crystal  symmetry  system  functional  remark  result  measured
monoclinic NdPO₄  -  -  SCAN  -  E_form -3.30 eV/atom  formation enthalpy -1965 kJ/mol (monazite, powder, 298.15 K, high temperature drop solution calorimetry)
rock-salt AgBr  Fm-3m  -  vdW-DF-cx  -  elastic constant C33 77.7 GPa; elastic constant C44 5.8 GPa; elastic constant C66 5.8 GPa  C44 7.24 GPa (NaCl type, single crystal, 300 K)
Al₂NiY  Cmcm  -  r2SCAN+rVV10  -  E_form -0.68 eV/atom  -
K₂CdC₄N₄  Fd-3m  -  HSE06+D3  -  a 12.782 angstrom  a = 12.87 Å (H1_1 (spinel type), diffraction)
Ni₁₂LaB₆  Cmc2₁  -  LAK  -  total magnetic moment per atom 0.00 μ_B/atom  -
delafossite PdCoO₂  -  -  PBE+U  -  average volume per atom 10.6 A^3/atom  -
VNaSi₂O₆ pyroxene  -  -  GGA-PBE  -  μ_spin(V) 1.46 μB  -
BaCoF4  Cmc21  -  PBE0  in its own antiferromagnetic order  total magnetic moment per atom 0.00 μ_B/atom  -
o-SiP  -  structure from r2SCAN with the rVV10 vdW correction  G0W0 from HSE06  -  calculated VBM–CBM gap 2.24 eV  band gap 1.71 eV
empressite (AgTe)  -  -  vdW-DF-cx  -  E_form 0.00 eV/atom  -
wolframite WNiO₄  -  -  PBE+U  in its own antiferromagnetic order  total magnetic moment per atom 0.00 μ_B/atom  -
A15 SnNb₃  Pm-3n  -  rev-vdW-DF2  -  total magnetic moment per atom 0.00 μ_B/atom  -
CdCl₂  R-3m  structure from r2SCAN with the rVV10 vdW correction  B3LYP  it relaxed far from the starting structure  calculated Eg^dir 5.35 eV  band gap 6.4 eV (single crystal, near-normal-incidence reflectance)
L12 Pt₃Y  Pm-3m  -  PET-OMat (a learned potential that was trained on PBE), at its own relaxed structure and not DFT's  -  E_form -1.01 eV/atom  formation enthalpy -0.9007 eV/atom (direct synthesis calorimetry)
SrO₂  I4/mmm  -  SCAN  -  calculated Eg^dir 3.53 eV  -
SmNaP₂S₆  P2₁/c  based on the r2SCAN crystal structure  PBE0  4f levels left out  calculated VBM–CBM gap 4.50 eV  -